Computed values

Crystal & Symmetry & Method & Heat of formation [eV atom⁻¹] & experiment \\
\hline
zinc-blende cadmium(II) selenide & No. 216 & r²SCAN & -0.77 & CdSe (P63mc): formation enthalpy -136.4 kJ/mol \\
L10 CrPt & - & r²SCAN & -0.48 & - \\
two-layer pseudowollastonite (monocalcium silicate) & No. 15 & r²SCAN0 & -3.31 & formation enthalpy -1631 kJ/mol (α-wollastonite, 298 K, α denotes the high-temperature form) \\
Mo$_{12}$NiSi$_3$ & No. 202 & r²SCAN & -0.24 & - \\
YThN$_2$ & No. 166 & r²SCAN & -1.82 & - \\
V5Se4 & C2/m & r²SCAN & -0.88 & - \\
AgPbSbS$_3$ & No. 14 & r²SCAN & -0.39 & - \\
SrGa$_4$ & No. 139 & r²SCAN & -0.48 & - \\
Sc$_3$ZrO & No. 123 & r²SCAN+rVV10 & -1.21 & - \\
Zr$_2$Ta$_2$C$_3$ & No. 12 & r²SCAN & -0.87 & - \\
CuGaSnSe4 & I-4 & r²SCAN & -0.51 & - \\
Mo$_3$Al$_2$Si$_4$ & No. 5 & r²SCAN & -0.44 & - \\
antifluorite dicalcium silicide & - & r²SCAN & -0.55 & Ca2Si (Pnma): formation enthalpy -168 kJ/mol (powder, 298 K, Knudsen effusion mass spectrometry and microbalance) \\
Na2WO4 & Fd-3m & r²SCAN+U & -2.28 & formation enthalpy -1542 kJ/mol (298 K, Kubaschewski's thermochemical tables) \\
Hf3GaO & Cmcm & r²SCAN & -1.37 & - \\
Ta3SnC & Cmcm & r²SCAN & -0.31 & - \\
NaSbP2S6 & P21 & r²SCAN+rVV10 & -0.53 & - \\
Sc5Ga2Bi2 & Cmce & GGA-PBEsol & -0.71 & - \\
InSiS$_3$ & No. 162 & r²SCAN+rVV10 & -0.74 & - \\
zinc fluorogermanate & No. 148 & r²SCAN & -2.65 & - \\
beta-sodium vanadium trioxide & - & r²SCAN & -2.49 & NaVO3 (C2/c): formation enthalpy -1147.7 kJ/mol (298 K) \\
BaPd$_2$S$_4$ & No. 11 & r²SCAN+rVV10 & -1.01 & - \\
Rb2Sn3O7 & Pnma & r²SCAN & -1.85 & - \\
Ag$_2$HgGeTe$_4$ & No. 82 & HSE & -0.20 & - \\
BiCuO$_2$ & No. 11 & rev-vdW-DF2 & -0.99 & - \\
Fe$_{20}$Al$_3$B$_6$ & No. 225 & r²SCAN & -0.19 & - \\
triclinic Ag₂ZnSnTeS₃ & P1, #1 & HSE & -0.44 & - \\
YFeAl4 & Pmma & r²SCAN & -0.39 & - \\
double perovskite Sr$_2$EuSbO$_6$ & - & r²SCAN & -2.74 & - \\
Nb$_2$Se$_3$ & No. 11 & r²SCAN+rVV10 & -1.02 & - \\
NaCrP$_2$S$_6$ & No. 14 & r²SCAN & -0.72 & - \\
LaZnGa & No. 194 & r²SCAN & -0.61 & - \\